Ga2STe2 (Imm2); PET-MAD-S 1.6 (machine-learned potential); volume 29.0 Å³/atom
RbKO (rubidium potassium oxide) (F-43m); DFT-r2SCAN; volume 23.7 Å³/atom
ScAl5N6 (P-4m2), -1.6% biaxial strain in the (110) plane; DFT-r2SCAN; volume 10.9 Å³/atom
Ti2S2SeTe (P3m1); DFT (LDA); volume 19.6 Å³/atom
HfMoWC2 (hafnium molybdenum tungsten carbide) (R3m); HSEsol; volume 12.3 Å³/atom
NaH2N (P-421m), -1.5% biaxial strain in the (001) plane; HSE06+D3; volume 9.4 Å³/atom [experimental value: unstrained NaH2N (Fddd): volume 11.79 Å³/atom (diffraction)]
TiC (titanium carbide) (P-6m2); PET-OMat-S (machine-learned potential); volume 10.8 Å³/atom [experimental value: TiC (Fm-3m): volume 10.13 Å³/atom (diffraction)]
SrPb3O4 (I4mm); DFT (LDA) (remark: doubtful: it relaxed to a cell whose proportions differ from the given one's by over 8%); volume 18.0 Å³/atom
BaLaSn2Ge2 (P-3m1); PET-OMat-S (machine-learned potential); volume 30.4 Å³/atom
SrLu2S2H4 (I4/mmm), uniaxially strained by +1% along [100]; r²SCAN+D3(BJ); volume 14.4 Å³/atom
MgZn4STe4 (I-4); DFT-PBEsol; volume 26.8 Å³/atom
ScVO4 (P2/c); r²SCAN+D3(BJ)-ATM; volume 10.1 Å³/atom [experimental value: ScVO4 (I41/amd): volume 11.72 Å³/atom (diffraction)]
In3Al2P4Sb (Imm2), uniaxially strained by -1.6% along [100]; DFT-HSE06; volume 24.9 Å³/atom
B1 BaO, (110) in-plane biaxial strain of +1%; DFT (LDA); volume 20.6 Å³/atom
Te (Pm-3m); DFT-PBEsol; volume 31.3 Å³/atom [experimental value: Te (P3121): volume 33.99 Å³/atom (diffraction)]
InCrO2 (indium chromium oxide) (R-3m), (11-20) in-plane biaxial strain of +1%; DFT-HSE06; volume 12.8 Å³/atom